HSE run on GaAlSe3 [Cc] finished: atomic volume = 25.6 Å³ per atom
MS1 run on cubic Mg6TiO8 (magnesium titanium oxide) [Fm-3m, #225], +1.5% strain applied along the [001] axis finished: atomic volume = 10.1 Å³ per atom
GGA-PBEsol run on rhombohedral BeMg3TeS3 [R3m, #160] finished: atomic volume = 22.4 Å³ per atom
PET-MAD-S 1.6+D3(BJ) (machine-learned potential) run on tetragonal LiCu2PSe4 [I-42m, #121] finished: atomic volume = 20.8 Å³ per atom
SevenNet-0+D3(BJ) (machine-learned potential) run on orthorhombic Ag2SnSe2Te [Cmc21, #36] finished: atomic volume = 29.1 Å³ per atom
GGA-PBEsol run on monoclinic ordered Sr0.5Ca0.5Hg2 [Cm, #8] finished: atomic volume = 25.8 Å³ per atom
r²SCAN run on rhombohedral Cd3Zn4Se7 (cadmium zinc selenide) [R3m, #160], ε_biax = -2% in the (0001) plane finished: atomic volume = 24.6 Å³ per atom
HSE run on Cd5ZnSSe5 [R3], -0.5% biaxial strain in the (0001) plane finished: atomic volume = 27.2 Å³ per atom
r²SCAN run on MgY2HfO6 [R-3] finished: atomic volume = 12.5 Å³ per atom
r²SCAN run on monoclinic intermetallic NiPtPd8Bi2 [C2/m, #12], under an applied pressure of 1.5 GPa finished: atomic volume = 15.9 Å³ per atom
HISS run on cubic Cd2Ge (cadmium germanide) [Fm-3m, #225] finished: atomic volume = 23.1 Å³ per atom
GGA-PBEsol run on rhombohedral LaAgSSe [R-3m, #166] finished: atomic volume = 24.3 Å³ per atom
r²SCAN+rVV10 run on trigonal Li2TeI6 [P-31m, #162] finished: atomic volume = 35.0 Å³ per atom
HSE run on rhombohedral Ga4Al3NP6 [R3m, #160] finished: atomic volume = 19.0 Å³ per atom
r²SCAN run on Fe4Al3Ge [P4/mmm] finished: atomic volume = 11.5 Å³ per atom
PET-MAD-S 1.6 (machine-learned potential) run on cubic intermetallic TaNi5 [F-43m, #216], +2.4% strain applied along the [111] axis finished: atomic volume = 11.7 Å³ per atom
PET-OMat-S (machine-learned potential) run on CaInAuAl [Cmc21] finished: atomic volume = 22.3 Å³ per atom
r²SCAN run on Pt5GaP [P4/mmm], -3% uniaxial strain along [110] finished: atomic volume = 14.9 Å³ per atom
PET-OMat-S+D3(BJ) (machine-learned potential) run on SnGeO4 [Cmmm] finished: atomic volume = 11.0 Å³ per atom
GGA-PBEsol run on rhombohedral Eu4MgSe2Te3 [R3m, #160] finished: atomic volume = 28.9 Å³ per atom
PET-OMAD-S (machine-learned potential) run on Hf4PtPd [P4/mmm], +1.2% uniaxial strain along [001] finished: atomic volume = 18.9 Å³ per atom
GGA-PBEsol run on rhombohedral Ga2Al5As5P2 [R3m, #160] finished: atomic volume = 22.1 Å³ per atom
r²SCAN run on cubic intermetallic LaYHgZn [F-43m, #216] finished: atomic volume = 26.4 Å³ per atom
r²SCAN+SOC run on tetragonal intermetallic Ti5WGa2 [I4/mmm, #139] finished: atomic volume = 16.0 Å³ per atom
GGA-PBEsol run on monoclinic Na2Li2HfO4 (sodium lithium hafnium oxide) [C2/m, #12] finished: atomic volume = 11.9 Å³ per atom
TM run on HfRh4Zn2Si [P4/mmm] finished: atomic volume = 13.8 Å³ per atom
GGA-PBEsol run on cubic K2SnH6 (potassium tin hydride) [Fm-3m, #225] finished: atomic volume = 14.7 Å³ per atom
GFN1-xTB (tight binding) run on orthorhombic TiO2 (titanium oxide) [Pna21, #33], +1% strain applied along the [010] axis finished: atomic volume = 21.2 Å³ per atom [experiment: unstrained TiO2 (P42/mnm): volume = 10.41 Å³/atom (diffraction)]
r²SCAN run on monoclinic ordered SnSe0.75S0.25 [Cm, #8] finished: atomic volume = 33.3 Å³ per atom
MACE-MPA-0 (machine-learned potential) run on rhombohedral intermetallic FeRu2In [R-3m, #166] finished: atomic volume = 15.2 Å³ per atom
r²SCAN run on tetragonal Ca4BiTeSBr [I-4m2, #119] finished: atomic volume = 29.8 Å³ per atom
PBEsol+D3(BJ) run on monoclinic Cs2SrMg2S4 (cesium strontium magnesium sulfide) [C2/m, #12], ε_biax = -1.6% in the (001) plane finished: atomic volume = 26.8 Å³ per atom